Calculations on a neutral Sn vacancy in ScZr3Sn2 [P-4m2] (24-atom cell) with DFT-LDA yield an electronic DOS in a window of about ±0.4 eV centered on the Fermi energy of 1.017 states/eV per atom. Calculations on tetragonal Zr5Ru(110) [No. 123] (d_slab = 9.2 Å) with GGA-PBEsol yield a surface energy of 1.7 J/m². With HSE06 hybrid DFT, we obtain for tetragonal Sr2SnSb2(100) [No. 127] (d_slab = 8.2 Å) a theoretical band gap Eg of 0.0 eV. Calculations on neutral Y on the Ga site (Y_Ga) in tetragonal SrYGa [No. 129] (24-atom host supercell, chemical potentials taken from the elemental phases) with MACE-MPA-0 (machine-learned potential) yield a defect formation enthalpy ΔHf of 2.9 eV. Calculations on hexagonal LiAgC2(11-20) [No. 187] (d_slab = 7.5 Å) with r2SCAN meta-GGA yield a valence band maximum below the vacuum level of 6.8 eV. Calculations on neutral Mo on the Ru site (Mo_Ru) (next to 3 Mo, 8 Ru and 1 W) in hexagonal ordered W0.25Mo0.75Ru3 [No. 187] (48-atom host supercell, chemical potentials taken from the elemental phases) with HSE06 hybrid DFT (remark: doubtful: it includes the strain energy of another functional's geometry) yield a defect formation enthalpy ΔHf of 0.5 eV. With HSE06 hybrid DFT, we obtain for Ge at the S position (Ge_S) in rhombohedral GaS [No. 166] (substitution level 1/14) (remark: doubtful) a theoretical largest energy gap near the Fermi level of 1.013 eV. In experiments on GaS (3-layer polytype, R-3m), the band gap is 2.55 eV (film, room-temperature photoluminescence). Calculations on Sn2SeSO10 [C2] with WC yield an alloy formation enthalpy from the C2/c parent compounds SnSO5 and SnSeO5 of 4.328 meV atom⁻¹. Calculations on rhombohedral InNiF6(10-10) [No. 148] (d_slab = 4.4 Å) with HSE06 hybrid DFT yield a maximum local spin moment of 2.197 μ_B. With mTASK, we obtain for Ca2Ag4Zn3Al [P-4m2] (remark: doubtful) an electronic DOS in a window of about ±0.4 eV centered on the Fermi energy of 0.346 states/eV per atom. Calculations on Ca substituting for In in hexagonal InGaO3 [P63/mmc] (1 in 6) with GGA-PBEsol yield a ΔE_sub of -1.0 eV. Calculations on Li at the Au position (Li_Au) in trigonal YAuSi [No. 157] (substitution level 1/9) with r2SCAN+SOC yield an electronic DOS in a window of about ±0.4 eV centered on the Fermi energy of 0.180 states/eV per atom. Calculations on monoclinic BaPb3O4 [No. 6] with vdW-DF-C09 (remark: doubtful: it includes the strain energy of another functional's geometry) yield an alloy formation enthalpy from the Pbcm parent compounds PbO and BaO of -38.03 meV atom⁻¹. Calculations on orthorhombic ScCu2Si(001) [No. 63] (d_slab = 12.6 Å) with HISS (remark: doubtful: it includes the strain energy of another functional's geometry) yield a surface energy of 1.6 J/m². Calculations on Ba2La2Si3Ge [Cm] with HSE06 hybrid DFT yield a mean atomic volume of 29 Å^3/atom. Calculations on In substituting for Si (site 1 of 2) in TiMo2Si2C5 [P3m1] (1 in 8) with MS-PBEl yield an electronic DOS in a window of about ±0.4 eV centered on the Fermi energy of 0.453 states/eV per atom.